Within PBEsol, tetragonal Ba3HfTi2O9 in #123 (at a pressure of 15 GPa) is found to have a cell volume per atom of 12 A^3/atom.
Within MACE-MPA-0 (machine-learned potential), tetragonal Hg4MgSeTe4 in #82 is found to have a cell volume per atom of 35 A^3/atom.
Within GFN1-xTB (tight binding), cubic In4As3P in #215 is found to have a cell volume per atom of 28 A^3/atom.
Within PBE, A15 Mo3Ge in #223 is found to have a cell volume per atom of 15 A^3/atom.
trigonal GaAlNP in #156 (-3% isotropic strain within the (10-10) plane) was studied in PBEsol, where its cell volume per atom equals 15 A^3/atom.
monoclinic Ta2O5 in #8 (+0.8% [001] uniaxial strain) was studied in SevenNet-0 (machine-learned potential), where its cell volume per atom equals 13 A^3/atom. In experiments on unstrained Ta2O5 (Pmmm), the volume is 12.73 Å³/atom (diffraction).
pyrochlore Cd2Sb2O7 (+2% [001] uniaxial strain) was studied in PBEsol, where its cell volume per atom equals 13 A^3/atom.
Within SevenNet-0 (machine-learned potential), trigonal IrNi3Si2 in #164 is found to have a cell volume per atom of 12 A^3/atom.
Within PBE, cubic Zn6WO8 in #225 (at a pressure of 8 GPa) is found to have a cell volume per atom of 11 A^3/atom.
Within PET-OMat-S (machine-learned potential), HfNb3O8 in Cm is found to have a cell volume per atom of 14 A^3/atom.
rhombohedral NbReS2Se2 in #160 was studied in PBE+D3(BJ), where its cell volume per atom equals 19 A^3/atom.
BaCaMn2O6 in P4/mmm was studied in PBE (remark: not the ground state), where its cell volume per atom equals 12 A^3/atom.
tetragonal CuO in #131 was studied in LAK, where its cell volume per atom equals 11 A^3/atom. When CuO (C2/c) is measured, the volume is 10.11 Å³/atom (diffraction).
Within PBEsol, umangite (Cu3Se2) (+0.75% isotropic strain within the (001) plane) is found to have a cell volume per atom of 17 A^3/atom. When unstrained Cu3Se2 (P-421m) is measured, the volume is 17.54 Å³/atom (diffraction).
trigonal SnGe in #156 was studied in PBE, where its cell volume per atom equals 30 A^3/atom.
trigonal Sn6C5Ge in #156 (at a pressure of 4.5 GPa) was studied in PBEsol, where its cell volume per atom equals 17 A^3/atom.